First-principles data

HfZr$_{3}$VN$_{5}$ (space group I4mm), (110) face, film thickness 9.0 Å by HSE06 (remark: not the ground state) => theoretical bandgap 0.00 eV
BiCrS$_{3}$ (space group P$\bar{1}$), Pb atom occupying a Bi lattice site (PbBi), 1 of 6 replaced by r2SCAN+rVV10 => lattice parameter a 3.675 Å, b lattice parameter 6.648 Å, c-axis length 8.887 Å, mean distance between the dopant and its 3 nearest neighbours 2.675 Å, relative change in mean atomic volume -0.881 %
Sn$_{3}$Ge$_{3}$Si (space group Cm), neutral Sn-site vacancy (VSn) (site 5 of 6), supercell size: 42 atoms by HSE12 => mean density of states in a window of roughly ±0.4 eV centred on E$_{F}$ 0.139 states/eV per atom
Hg$_{3}$ZrSe$_{2}$Br$_{6}$ (space group P2$_{1}$/c), (001) face, film thickness 6.8 Å by MACE-MPA-0 (machine-learned potential) => E$_{surf}$ 0.18 J m⁻²
Cs$_{5}$CuSb$_{2}$ (space group R$\bar{3}$m), (10$\bar{1}$0) face, film thickness 9.2 Å by r²SCAN (remark: doubtful: the gap is so narrow that the bands may be crossed or inverted) => theoretical minimum vertical band gap 0.134 eV
SrLaGe4 (space group I-4m2) by r²SCAN => mean density of states in a window of roughly ±0.2 eV centred on E$_{F}$ 0.360 states/eV per atom
K$_{4}$SnO$_{4}$ (potassium orthostannate) (space group P$\bar{1}$), Na atom occupying a K lattice site (NaK) (site 4 of 4), 1 of 16 replaced by PBEsol => substitution energy E$_{sub}$ 0.19 eV
Lu$_{2}$O$_{2}$S (lutetium oxysulfide) (space group P$\bar{3}$m1) by HSE06 => theoretical largest E$_{g}$ near the Fermi energy 4.146 eV, theoretical HOMO-LUMO energy gap ΔE$_{HL}$ 4.146 eV [measured: optical gap = 4.48 eV (at an unstated temperature, by diffuse reflectance, on a powder)]